{"compound": "trigonal Mg2ZnAs2", "space_group": "P3m1", "system": "silver substituting for magnesium (Ag_Mg) (6-fold site), 1/12 substitution", "method": "DFT (PBEsol)", "calculated widest band gap in the vicinity of the Fermi level [eV]": 0.511, "calculated gap between the highest occupied and lowest unoccupied levels [eV]": 0.000}
{"compound": "monoclinic strontium zirconate (SrZrO3)", "space_group": "C2/m", "system": "neutral strontium vacancy (V_Sr), 40-atom supercell", "method": "HSE06 hybrid DFT", "calculated widest band gap in the vicinity of the Fermi level [eV]": 3.473, "calculated gap between the highest occupied and lowest unoccupied levels [eV]": 0.082, "total spin moment m_s of the cell [Bohr magnetons]": 2, "largest on-site spin moment [Bohr magnetons]": 0.546}
{"compound": "K3YB2O6", "space_group": "Pnnm", "system": "S substituting for O (site 2 of 2), 1 in 24", "method": "DFT-LDA", "calculated widest band gap in the vicinity of the Fermi level [eV]": 2.893, "calculated gap between the highest occupied and lowest unoccupied levels [eV]": 2.893}
{"compound": "tetragonal Rb3PdF5", "space_group": "P4/mbm", "system": "bromine substituting for fluorine (Br_F) (next to 4 Rb), 1/20 substitution", "method": "r2SCAN meta-GGA", "calculated widest band gap in the vicinity of the Fermi level [eV]": 2.705, "calculated gap between the highest occupied and lowest unoccupied levels [eV]": 2.705}
{"compound": "tetragonal ordered In0.4Ga0.6N", "space_group": "I-4m2", "system": "arsenic substituting for nitrogen (As_N) (site 2 of 3), 1/25 substitution", "method": "B1WC", "calculated widest band gap in the vicinity of the Fermi level [eV]": 1.173, "calculated gap between the highest occupied and lowest unoccupied levels [eV]": 1.173, "expt.": "In0.4Ga0.6N (alloy, P63mc): band gap 2.05 eV (film, optical transmission)"}
{"compound": "kyanite (Al2SiO5)", "space_group": "P-1", "system": "ruthenium substituting for silicon (Ru_Si) (site 1 of 2), 1/4 substitution", "method": "optB88-vdW", "calculated widest band gap in the vicinity of the Fermi level [eV]": 1.972, "calculated gap between the highest occupied and lowest unoccupied levels [eV]": 0.927, "expt.": "undoped Al2SiO5 (kyanite, P-1): band gap 9.4 eV (300 K, normal-incidence specular reflectance)"}
{"compound": "orthorhombic Pb5CdSe3Te3", "space_group": "Pmm2", "method": "DFT-LDA", "calculated widest band gap in the vicinity of the Fermi level [eV]": 0.346, "calculated gap between the highest occupied and lowest unoccupied levels [eV]": 0.346}
{"compound": "orthorhombic CsNa2H3", "space_group": "Immm", "system": "neutral hydrogen vacancy (V_H) (4-fold site), 30-atom supercell", "method": "HSE06 hybrid DFT", "calculated widest band gap in the vicinity of the Fermi level [eV]": 2.259, "calculated gap between the highest occupied and lowest unoccupied levels [eV]": 1.182, "total spin moment m_s of the cell [Bohr magnetons]": 1, "largest on-site spin moment [Bohr magnetons]": 0.019}